Computed values

crystal & symmetry & case & functional & remark & result & observed \\
\hline
MgZnO2 & C2/m & (010) surface, 6.0 Å film & PW91 & doubtful: it includes the strain energy of another functional's geometry & surface energy 2.0 J/m^2 & - \\
HfZr3Nb2C3N3 & Pm & - & PBE & - & volume per atom 12 Å³/atom & - \\
CsMnI3 & P63/mmc & neutral V_I center, periodic cell with 30 atoms & PBEsol & - & computed widest band gap in the vicinity of the Fermi level 1.785 eV; computed electronic gap between occupied and empty levels 0.000 eV & - \\
tetragonal BaNi2As2(101) surface & I4/mmm & 11.6 Å thin film & PBEsol & doubtful & total DOS at the Fermi energy 0.686 states/eV per atom & - \\
Mg3Se2S(010) surface & Cmc21 & 7.2 Å thin film & HSE06@PBE & - & E_vac − E_CBM 3.1 eV & - \\
ordered AlTe0.25Se0.25S0.5 & - & neutral V_Se center in a sheet, periodic cell with 32 atoms & HSE06@PBE & - & computed widest band gap in the vicinity of the Fermi level 1.864 eV; computed electronic gap between occupied and empty levels 1.864 eV & - \\
Sb4S3SeTe2 & - & sheet & HSEsol & doubtful & E_vac − E_CBM 4.5 eV & - \\
ordered CdS0.75Se0.25 & Pmm2 & - & HSE06@PBE & - & computed widest band gap in the vicinity of the Fermi level 1.697 eV; computed electronic gap between occupied and empty levels 1.697 eV & - \\
ordered Na0.5Li0.5H & P4/mmm & - & GW (G0W0@PBEsol) & - & computed E_gap 5.6 eV & - \\
PdPt3Hg2Te6 & P-3m1 & - & PBEsol & - & volume per atom 24 Å³/atom & - \\
Sc2AlGaO6 & Cm & - & HSE06 & - & computed E_gap 4.5 eV & - \\
CsAgF3 & I4/mcm & - & PBEsol & - & volume per atom 17 Å³/atom & volume 17.94 Å³/atom (diffraction) \\